Calculated properties

## Ta7Ir6(10-11) slab (space group R-3m), film thickness 4.5 Å
r2SCAN+SOC results
work function φ: 4.37 eV

## CaTaGe(101) slab (space group P4/nmm), film thickness 7.2 Å
DFT (PBEsol) results
work function φ: 2.54 eV

## Ir2ZnAl(110) slab (space group Fm-3m), film thickness 6.3 Å
r2SCAN meta-GGA results
work function φ: 4.99 eV

## In6AsSb5(010) slab (space group Amm2), film thickness 8.9 Å
EV93 results
work function φ: 3.82 eV

## HfMoGe (space group Pnma), (001) surface, 12.4 Å film
r2SCAN meta-GGA results
work function φ: 4.35 eV

## Sc8InS4(101) slab (space group I4/m), film thickness 6.9 Å
HSE06 hybrid DFT results
work function φ: 3.16 eV

## ZrCoSi (space group Pnma), (100) surface, 16.0 Å film
rev-vdW-DF2 results
work function φ: 4.89 eV

## YbRu2Si2, film with its surfaces parallel to the (100) planes, approximately 8 Å thick
HSEsol results
work function φ: 4.46 eV

## CuAl3(11-20) slab (space group R-3m), film thickness 5.6 Å
r2SCAN meta-GGA results
work function φ: 4.28 eV

## Ca5Zn4Ga(101) slab (space group P4/mmm), film thickness 7.1 Å
vdW-DF results
work function φ: 2.11 eV

## Ca2Cu4SiGe(10-10) slab (space group P-3m1), film thickness 10.6 Å
r2SCAN meta-GGA results
work function φ: 3.46 eV

## NiTe (space group R3m), (11-20) surface, 10.3 Å film
DFT (PBEsol) results
work function φ: 4.66 eV

## MgHfAs2, film with its surfaces parallel to the (11-20) planes, around 8 Å in thickness, indices relative to the ordered structure's axes, outermost As exchanged for Bi
DFT (PBEsol) results
work function φ: 4.24 eV

## Mg5Zr4(101) slab (space group I4/mmm), film thickness 7.6 Å
rMS-RPBEl results
work function φ: 3.52 eV

## InAuZrTe3, film with its surfaces parallel to the (010) planes, thickness: approx. 8 Å, indexing: ordered cell
DFT-LDA results
work function φ: 4.25 eV

## Ti2VSi2Ge(100) slab (space group Cmmm), film thickness 10.6 Å
DFT (PBEsol) results
work function φ: 4.08 eV

## Zr3RhCo2Ga3, (10-10) film, about 12 Å thick (on the ordered crystal's own axes)
optB88-vdW results
work function φ: 3.73 eV

## In6GaSn2(100) slab (space group C2/m), film thickness 6.2 Å
DFT (PBEsol) results
work function φ: 4.17 eV

## Nb2CuAl3 (space group P63/mmc), (10-10) surface, 8.8 Å film
mBEEF results
work function φ: 4.28 eV

## ZrAgAl, film with its surfaces parallel to the (100) planes, ca. 11 Å thick, outermost silver exchanged for zinc
HSE06 hybrid DFT results
work function φ: 3.54 eV

## platinum (Pt) (space group P63/mmc), (10-11) slab, film thickness 8.6 Å
HSE06 hybrid DFT results
work function φ: 5.54 eV
experiment: Pt (Fm-3m): work function 5.65 eV (photoelectric effect and contact potential difference)

## LaPdHg (space group P-62m), (10-10) surface, 20.0 Å film
rev-vdW-DF2 results
work function φ: 3.38 eV

## RuNi2Cu(11-20) slab (space group P-6m2), film thickness 5.1 Å
r2SCAN meta-GGA results
remark: doubtful
work function φ: 4.36 eV

## PtAgBi2(10-10) slab (space group P-3m1), film thickness 11.5 Å
BLYP results
work function φ: 3.82 eV

## La2Fe2Al2C(010) slab (space group C2/m), film thickness 10.5 Å
BEEF-vdW results
work function φ: 3.75 eV

## Ta2RuCoSi2(11-20) slab (space group R-3m), film thickness 5.9 Å
r2SCAN meta-GGA results
work function φ: 4.47 eV

## Mo2Ru5(10-11) slab (space group R-3m), film thickness 9.3 Å
optB88-vdW results
work function φ: 4.57 eV

## In5Al (space group Cmmm), (100) surface, 10.1 Å film
HSE06 hybrid DFT results
remark: doubtful
work function φ: 3.80 eV

## MnCu2Ga(110) slab (space group Fm-3m), film thickness 4.1 Å
BEEF-vdW results
work function φ: 4.59 eV

## Pt2AgZn2(100) slab (space group P4/mbm), film thickness 7.3 Å
HSE06 hybrid DFT results
remark: doubtful: the k-mesh, or the interpolation on it, may be too coarse
work function φ: 4.67 eV

## Y2IrGe, film with its surfaces parallel to the (010) planes, around 8 Å in thickness, indices relative to the ordered structure's axes, outermost Ir exchanged for Ni
DFT (PBEsol) results
work function φ: 3.48 eV

## InBiO4(100) slab (space group Cmmm), film thickness 10.2 Å
r2SCAN+D3(BJ)-ATM results
work function φ: 7.42 eV